KCuSe (space group R-3c) / HSE06 / calculated band-gap energy 2.8 eV
Li₄CrN₃ (space group No. 64) / derived from the RPA on formation and cohesion (on PBEsol's orbitals) / formation energy per nitrogen atom in the random phase approximation -1.80 eV
Fe2Co4AlSi (space group P4/mmm) / r2SCAN / density 7.50 g/cc / E_hull (compound itself excluded from the hull) -7 meV/atom / cohesive energy of the solid 4.99 eV atom⁻¹ / density of states at the Fermi energy 0.17 per eV per atom
Bi₃Ni₄S₃ (space group No. 11) / r²SCAN+rVV10 / cell volume per atom 18 Å³ per atom
MnClF (space group No. 14) / r²SCAN+U / largest altermagnetic splitting between spin-up and spin-down bands 0.20 eV / average altermagnetic (AM) splitting of opposite-spin bands 0.049 eV / E(lowest non-altermagnetic order) − E(lowest altermagnetic order) 3.6 meV per magnetic atom
LuPaO4 (space group I41/amd) / r2SCAN / density 10.33 g/cc
BaGd₂O₄ (space group No. 63) / PBE / formation energy per atom -3.2 eV atom⁻¹
LuTiSi (space group No. 129) / r2SCAN / modulus of rigidity 63.7 GPa / modulus of elasticity 158 GPa
CuCrO(PO₄) (space group No. 15) / r²SCAN+U / maximum local moment m_max 2.43 μ_B / μ0M 0.28 T / ferromagnetic stabilization energy relative to the lowest competing magnetic order -34 meV per magnetic atom
Sr₂YVO₆ (space group No. 14) / r2SCAN / cell volume per atom 13 Å³ per atom
Fe₂Os(CN)₆ (space group No. 162), NM calculation / r2SCAN / density 4.20 g/cc / cohesive energy of the solid 5.77 eV atom⁻¹
hexagonal Gd2O3 (space group P-3m1) / HSE06 / calculated band-gap energy 5.6 eV; vs lab value: Gd2O3 (cubic, Ia-3): band gap = 5.4 eV
TlCdVO₄ (space group No. 146) / r2SCAN / formation energy per atom -1.9 eV atom⁻¹
Rh2Pd (space group P-3m1) / PBEsol / density 12.49 g/cc / density of states at the Fermi energy 1.57 per eV per atom
GdAlO₃ (space group No. 167) / HSE06 / calculated minimum direct band gap 6.57 eV; vs lab value: GdAlO3 (Pnma): optical gap = 7.08 eV (host exciton energy)
ZrHg (space group No. 221), NM calculation / r2SCAN / modulus of rigidity 42 GPa / modulus of elasticity 112 GPa